Cd3MgTe7Zn3 (R3m)
functional: DFT (PBEsol)
calculated smallest direct gap: 0.822 eV

ilmenite LiNbO3
functional: DFT-LDA
calculated smallest direct gap: 4.026 eV
experiment: LiNbO3 (R3c): smallest direct gap 4.12 eV (optical absorption)

Br4Cu2KLi (I222), +1% uniaxial deformation along [010]
functional: DFT (PBEsol)
calculated smallest direct gap: 2.749 eV

O6Sr3Y2 (I4/mmm)
functional: HSE06 hybrid DFT
calculated smallest direct gap: 4.385 eV

B2NP (Pmn2_1)
functional: HSE06 hybrid DFT
calculated smallest direct gap: 1.669 eV

AlGaN2 (P-4m2), +1.6% equibiaxial strain in (001), other strain components zero
functional: GW (G0W0 from r2SCAN)
remark: doubtful: the differences between the cells may be largely numerical noise or rounding
calculated smallest direct gap: 4.086 eV

Rb2AuCuSe2 (C2/m), +2% uniaxial strain along [100], other dimensions held
functional: DD-r2SCANH
calculated smallest direct gap: 3.158 eV

AgAl2CuO4 (P-6m2), -3.6% equibiaxial strain in (0001), other strain components zero
functional: M06-SX
calculated smallest direct gap: 3.850 eV

Hg3MgSe4 (P-43m), fixed MgHg3S4 cell
functional: GW (G0W0 from r2SCAN)
calculated smallest direct gap: 1.047 eV

Ag2AsCs4P (P-6m2), fixed Cs4Na2PAs cell
functional: HSE06 hybrid DFT
calculated smallest direct gap: 0.176 eV

Br2FLa (P6_3/mmc), -1.5% uniaxial deformation along [11-20]
functional: DSH
calculated smallest direct gap: 6.450 eV

ZnV2O6 (C2)
functional: N12-SX
calculated smallest direct gap: 4.155 eV
experiment: ZnV2O6 (C2/m): smallest direct gap 2.6 eV (powder, diffuse reflectance)

BaBi2Se4 (R-3m), fixed BaBi2S4 cell
functional: rVV10
calculated smallest direct gap: 0.492 eV

SiGe (P-3m1), +1.5% biaxial strain in the (0001) plane, other dimensions held
functional: M05
calculated smallest direct gap: 1.482 eV

Br2S2Zr (C2/m), +2% biaxial strain parallel to (001)
functional: PBE0-1/3
calculated smallest direct gap: 3.707 eV

CdZn3Si2O8 (R-3m)
functional: DFT (PBEsol)
calculated smallest direct gap: 2.035 eV

AsGa2P (P3m1), +3.38% shear deformation between [11-20] and [1-100]
functional: HSE06 hybrid DFT
calculated smallest direct gap: 1.442 eV
energy relative to the unstrained cell: 4.065 meV/atom
shear stress: 1.779 GPa
experiment: GaP0.5As0.5 (alloy, F-43m): smallest direct gap 2.04 eV (polycrystal, 1e+17 carriers per cm³, 300 K, electroreflectance)

Ca3SeTe2 (Immm)
functional: r2SCAN meta-GGA
calculated smallest direct gap: 2.579 eV

BeO2 (Pa-3)
functional: HSE06 hybrid DFT
calculated smallest direct gap: 6.794 eV

BeMg3O4 (I-42m)
functional: HISS
calculated smallest direct gap: 6.780 eV

Hf2NbS12V5 (P1), +3.6% biaxial strain parallel to (001)
functional: DD-r2SCANH+SOC
calculated smallest direct gap: 1.222 eV

K2PbSe2 (P-3m1)
functional: r2SCANh
calculated smallest direct gap: 2.528 eV

BeZn3Te4 (I-42m), -1% biaxial strain in the (001) plane
functional: WC
calculated smallest direct gap: 1.797 eV

Au2CuPS4 (I-4)
functional: HSE06 hybrid DFT
calculated smallest direct gap: 1.572 eV
hole mass (harmonic mean over directions): 0.707 m_e